formula  symmetry  functional  result  experiment
NbN  No. 186  BLYP  computed electronic band gap 0.00 eV  NbN (phase not stated): band gap = 0 eV (a metal, no gap)
cubic BaZrO3  -  GW (G0W0 from LDA)  computed minimum vertical band gap 5.105 eV  smallest direct gap = 4.89 eV (cubic perovskite, UV-visible transmittance)
AuCuSn2  No. 156  DFT (r2SCAN)  mean atomic volume 20.7 Å3/atom  -
LiLaW2Se8  No. 82  HSE06@PBE  computed electronic band gap 1.17 eV  -